First-principles data

## MnP2SnSe5S, ultrathin sheet
MACE-MPA-0 (machine-learned potential) results
remark: doubtful: the cell and its end members may not have kept one structure
energy of mixing from MnP2SnS6 and MnP2SnSe6 as such sheets: -1.464 meV/atom

## inverse Heusler AlCoMn2 (F-43m)
SCAN results
largest spin moment on one atom: 3.462 μB

## (1 1 0) tetragonal CoMnTi2 surface (P4/mmm), 4.2 Å film
PBE results
mean distance to the nearest neighbour: 2.415 Å
distance between the film's outermost nuclei: 2.261 Å
shortest distance between two atoms: 2.407 Å

## L12 Au3Pt (Pm-3m)
LDA results
computed band gap: 0.00 eV

## orthorhombic ordered Sn0.125Si0.875 (Cmm2)
PBE results
volume: 23.3 Å³/atom

## tetragonal TaSiAs (P4/nmm)
PBEsol results
density of states within about 0.2 eV of the Fermi level: 0.236 states/eV per atom

## rhombohedral In2SbBi (R3m)
HSE06 results
computed band gap: 0.00 eV

## Li2ZrF6 (P-31m), (10-10) surface, 4.3 Å film
LDA results
remark: doubtful: it includes the strain energy of another functional's geometry
surface energy: 0.55 J/m2

## Al4C2Si (R-3m), (11-20) surface, 3.6 Å film
PBE results
surface energy: 1.12 J/m2

## rhombohedral AlLiS2 (R3m)
PET-OMAD-S (machine-learned potential) results
lowest optical phonon at the zone centre (negative if imaginary): 89.89 cm⁻¹

## (1 0 0) monoclinic ReNbSi4 surface (C2/m), 7.9 Å film
PBE results
work function: 4.84 eV

## InAl5N6 (R3), neutral Al vacancy (site 2 of 3), 24-atom cell, from the pure elements
r2SCAN results
formation energy: 9.58 eV

## (1 0 0) tetragonal SnMg2SiN4 surface (I-4), 11.8 Å film
PBEsol results
ionization energy: 5.27 eV

## cubic Ni2Sc (Fd-3m), neutral vacant Sc site, 24-atom cell
PBEsol results
density of states within about 0.4 eV of the Fermi level: 0.874 states/eV per atom

## monoclinic ordered Si0.375Ge0.625 (Cm)
MACE-MPA-0 (machine-learned potential) results
volume: 23.1 Å³/atom

## Cu2Sb-type Mn2As
PBE results
remark: doubtful
formation energy: -0.13 eV/atom

## anti-Ruddlesden-Popper Ca4Sb2O (I4/mmm)
r2SCAN results
volume: 25.7 Å³/atom
measured: volume 25.53 Å³/atom (diffraction)

## (0 1 0) orthorhombic NiRuGe2 surface (Pmc21), 18.5 Å film
MACE-MPA-0 (machine-learned potential) results
surface energy: 2.11 J/m2

## monoclinic Bi2Sb2SeTe5 (Cm), neutral vacant Bi site (site 1 of 2), 30-atom cell, from the pure elements
LDA results
remark: doubtful: it includes the strain energy of another functional's geometry
formation energy: 2.62 eV

## (0 1 0) monoclinic CoP2 surface (P21/c), 5.5 Å film
r2SCAN+rVV10 results
electron affinity: 4.94 eV

## (0 1 0) monoclinic MgCaC4 surface (Cm), 5.5 Å film
HSE06@PBE results
ionization energy: 6.61 eV

## TlInBi2 (Pmma), (100) surface, 7.2 Å film
PBEsol results
work function: 4.09 eV

## Sn3SiS8, sheet
HSE06@PBE results
ionization energy: 7.13 eV

## (0 1 0) monoclinic VTaH surface (Cm), 8.0 Å film
PBEsol results
surface energy: 2.88 J/m2